Simulation summary

| crystal | symmetry | observed | method | volume [Å³ per atom] |
|---|---|---|---|---|
| C₂₀H₁₄Br₂ | P2₁/c | - | r²SCAN+rVV10 | 10.1 |
| praseodymium promethium nitride (PrPm₅N₆) | C2/m | - | r2SCAN | 16.8 |
| C₁₈H₂₈CoF₆O₆ | P-1 | - | r²SCAN+rVV10 | 8.8 |
| Hf-Nb-Fe compound Hf₅NbFe₄ | P4/mmm | - | r2SCAN | 16.4 |
| TlBrO₄ | Pnma | - | r2SCAN | 17.8 |
| Sn₃AsTe₂ | C2/c | - | r²SCAN+rVV10 | 28.6 |
| RbLi₂BN₂ | I4/mmm | - | r2SCAN | 12.5 |
| Y-Ga-Bi compound Y₅GaBi₂ | Pbam | - | r²SCAN+rVV10 | 28.4 |
| molybdenum chromium boride (MoCrB₂) | I4₁md | - | r2SCAN | 9.4 |
| C₄H₄Br₂CuN₈O₆ | P2₁/c | volume 11.94 Å³/atom (298 K, diffraction) | r²SCAN+rVV10 | 11.4 |
| Y-Sc-Rh compound YSc₄Rh₂ | P2₁/m | - | r2SCAN | 21.9 |
| Fe-Co compound FeCo₇ | Im-3m | - | r2SCAN | 11.1 |